With DFT-r2SCAN, we obtain for rutile-type CaCl2 a ΔE relative to Pnnm of 0.930 meV atom⁻¹. Calculations on rhombohedral Al4HgAs4Se (No. 160) with LAK yield a calculated E_gap of 1.86 eV. With PET-MAD-S 1.6 (machine-learned potential), we obtain for tetragonal LuB2C2 (No. 140) a V/N of 9.8 Å³ per atom. As measured, LuB2C2 (P4/mbm) has a volume of 9.76 Å³/atom (diffraction). Calculations on AlNbO4 (F-43m) (at 8 GPa) with DFT-r2SCAN yield a static relative permittivity of 3.8. In experiments on AlNbO4 (C2/m) at ambient pressure, the static permittivity is 12 (ceramic, microwave frequency). With DFT-r2SCAN, we obtain for chalcostibite CuSbS2 ([001] axis strained uniaxially by +0.5%) an energy relative to the unstrained structure of 0.082 meV atom⁻¹ and a longitudinal stress in uniaxial tension (+) or compression (−) of 0.248 GPa. Calculations on rhombohedral NiCoLa2O6 (No. 148) with DFT-r2SCAN yield a V/N of 11.3 Å³ per atom. Calculations on orthorhombic SnGe (No. 51) with DFT-r2SCAN yield a lattice constant a of 4.313 Å, a unit-cell parameter b of 4.339 Å, a c of 6.171 Å, a D_calc of 5.503 g/cm3 and a mean nearest-neighbour (NN) spacing of 2.599 Å. With DFT-r2SCAN, we obtain for trigonal GaNbF6 (No. 149) ((0001) plane strained biaxially by +1.6%, remaining dimensions unchanged) (remark: doubtful: it relaxed to a cell whose proportions differ from the given one's by over 8%) an energy relative to the unstrained structure of 0.514 meV atom⁻¹ and a half-trace of the in-plane stress tensor (compression negative) of 0.273 GPa. With SCAN, we obtain for SrAg2S2 (P-3m1) an orientationally averaged effective hole mass (harmonic average) of 0.439 m_e. Calculations on trigonal Mo4NbZr (No. 164) with PET-OMat-S (machine-learned potential) yield a bulk modulus of 197 GPa. Calculations on cubic BiSnAg4 (No. 216) with PET-MAD-S 1.6 (machine-learned potential) yield a V/N of 21.2 Å³ per atom. With DFT (LDA), we obtain for cubic GaInLa2 (No. 225) a V/N of 27.3 Å³ per atom. With DFT-HSE06, we obtain for monoclinic BAl3N2As2 (No. 8) a V/N of 13.9 Å³ per atom. Calculations on tetradymite-type Bi2Te2Se ([1-100] axis strained uniaxially by -3%) with DFT (LDA) (remark: without LO-TO splitting) yield a highest phonon wavenumber at q = 0 (without LO–TO splitting) of 154 1/cm. As measured, unstrained Bi2Te2Se (R-3m) has a highest zone-centre phonon of 157.7 cm⁻¹ (8 K, Raman scattering). Calculations on ZnGe (Cmc21) with DFT-r2SCAN yield a mean Fermi speed of 8.703 10⁵ m/s, an isotropically averaged Drude plasma energy of 6.273 eV and a ρ × λ (directional average) of 12.83 10⁻¹⁶ Ω m². Calculations on hexagonal Zr4C2SSe (No. 187) with MACE-MPA-0 (machine-learned potential) yield an enthalpy of formation of -1.29 eV per atom. Calculations on rhombohedral Rb2CsPF6 (No. 146) with DFT-PBEsol yield a static relative permittivity of 11.9. Calculations on rhombohedral V2NbS6 (No. 148) with rVV10 yield an enthalpy of formation of -1.03 eV per atom. With DFT-PBEsol, we obtain for CuAl4InO8 (R3m) a minimum optical phonon frequency ω_min at the Γ point (imaginary modes negative) of 78.84 1/cm. Calculations on tetragonal TiRb2Br2Cl4 (No. 139) with DFT-PBEsol yield an average high-frequency dielectric constant of 3.697, a directionally averaged long-wavelength refractive index of 1.923 and a birefringence (ne − no) of 0.090. With rev-vdW-DF2, we obtain for tetragonal In2AgZr (No. 123) a calculated E_gap of 0.00 eV. Calculations on LaTeSe2O (P4/nmm) with DFT-r2SCAN yield an enthalpy of formation of -1.73 eV per atom. With DFT (LDA), we obtain for NbNiSn (F-43m) (at 4.5 GPa) a DOS near EF (about ±0.2 eV) of 1.180 states/eV per atom and a mean Fermi speed of 2.384 10⁵ m/s. Calculations on tetragonal InAgI4 (No. 82) with DFT-r2SCAN yield a V/N of 43.2 Å³ per atom. Calculations on L12 SnPd3 (+3% biaxial strain parallel to (110)) with DFT-HSE06 yield an energy relative to the unstrained structure of 22.63 meV atom⁻¹ and a half-trace of the in-plane stress tensor (compression negative) of 6.918 GPa. Calculations on ZrTiSi (P4/nmm) with DFT-PBEsol yield a V/N of 17.1 Å³ per atom. Calculations on NaCl-type BAs with DFT (LDA) yield a V/N of 11.8 Å³ per atom. Experimentally, BAs (F-43m) has a volume of 13.63 Å³/atom (diffraction). With DFT-PBEsol, we obtain for orthorhombic BiLi4RbCsSb (No. 25) (under 4 GPa) a V/N of 25.7 Å³ per atom. With MS-PBEl, we obtain for cubic ZnK2MgH6 (No. 225) a calculated E_gap of 0.80 eV. Calculations on triclinic Sn2PtPdS8 (No. 2) (+1.2% biaxial strain parallel to (100)) with PET-MAD-S 1.6+D3(BJ) (machine-learned potential) yield a V/N of 21.1 Å³ per atom. Calculations on tetragonal HgCd2S2Te (No. 119) with DFT-HSE06 yield a calculated E_gap of 0.97 eV. With PBEsol+D3(BJ), we obtain for trigonal AlAsGeSe (No. 156) (remark: without LO-TO splitting) a highest phonon wavenumber at q = 0 (without LO–TO splitting) of 418 1/cm.